Task: estimate the rev-vdW-DF2 result for SnZnAsP [Cc] (remark: doubtful: the gap is so narrow that the bands may be crossed or inverted).
Answer: computed energy gap 0.13 eV

Q: What does DFT (PBEsol) give for the V(In) (q = 0) defect (next to 4 Sb) in In3AsSb2 [P3m1] (calculated in a cell of 24 atoms)?
A: The average outward displacement of the defect's nearest neighbors is -0.484 Å and the maximum change in position of a host atom is 0.550 Å.

Q: What does PBE+D3 give for the N(O) defect in orthorhombic HgO (on 1 of 16 sublattice sites) (remark: doubtful: it includes the strain energy of another functional's geometry)?
A: The ΔE_sub is 3.31 eV.

Task: estimate the r2SCAN meta-GGA result for Sn4S3Se3Te2 [Pm].
Answer: average DOS within approximately ±0.4 eV of the Fermi level 0.140 states/eV per atom

Task: estimate the PET-OMat-S (machine-learned potential) result for the ordered Sn0.5Si0.5O2(100) surface [P-42_1m] (6.7 Å thick film).
Answer: surface energy 0.78 J/m^2

Q: What does r2SCAN meta-GGA give for the (110) surface of PdSn4 [Ccce] (8.6 Å film) (remark: doubtful)?
A: The average DOS within approximately ±0.2 eV of the Fermi level is 0.370 states/eV per atom.

Q: What does PET-OMat-S (machine-learned potential) give for the (110) surface of B2 LuAu [Pm-3m] (9.8 Å film)?
A: The surface energy is 0.94 J/m^2.

Q: What does DFT (PBE) give for ordered Al0.5Ga0.5N [R-3m]?
A: The G_Hill is 164.6 GPa, the isotropic Young's modulus in the Voigt–Reuss–Hill (VRH) scheme is 399.1 GPa, the Hill-averaged Poisson ratio is 0.213, the vL (polycrystal) is 8.892 km s⁻¹, the polycrystalline transverse sound velocity is 5.371 km s⁻¹ and the Debye temperature from elastic constants is 847.5 K.

Q: What does DFT (PBEsol) give for the B(Si) defect in α-cristobalite SiO2 (on 1 of 8 sublattice sites)?
A: The total magnetization of the cell is 1 μ_B and the highest spin magnetic moment among all atomic sites is 0.142 μ_B.

Task: estimate the PBE+D3(BJ) result for the (100) surface of AgCuIn4 [I422] (10.3 Å film).
Answer: average DOS within approximately ±0.2 eV of the Fermi level 0.493 states/eV per atom

Task: estimate the PET-OMat-S (machine-learned potential) result for the (10-10) surface of PdNiSi [P-62m] (21.2 Å film).
Answer: surface energy 1.67 J/m^2

Q: What does PET-MAD-S 1.6 (machine-learned potential) give for the V(Si) (q = 0) defect in Ga2CuSiN4 [P-6m2] (32 atoms per supercell, pure elements as reference)?
A: The formation enthalpy is 8.27 eV.

Task: estimate the PET-OMat-S+D3(BJ) (machine-learned potential) result for a free-standing 2D crystal of ordered GaTe0.5Se0.5 [P-3m1] (3-layer slab).
Answer: cleavage energy Ecl 0.31 J/m^2

Q: What does DFT (PBEsol) give for the LaO(110) surface [Fm-3m] (9.0 Å thick film)?
A: The average DOS within approximately ±0.2 eV of the Fermi level is 0.687 states/eV per atom.

Q: What does DFT (PBEsol) give for SnHfS4 [Imma] (remark: doubtful: the gap is so narrow that the bands may be inverted)?
A: The reciprocal of the direction-averaged inverse hole effective mass is 0.404 mₑ.

Q: What does PBE+D3(BJ) give for the Hg(Ga) defect in Al2GaN3 [P3m1] (on 1 of 4 sublattice sites)?
A: The computed widest gap in the density of states around EF is 1.620 eV and the computed E_LUMO − E_HOMO is 0.000 eV.
In the lab, Al2GaN3 (alloy, P63mc) shows a band gap of 4.87 eV (film, optical transmittance and reflectance).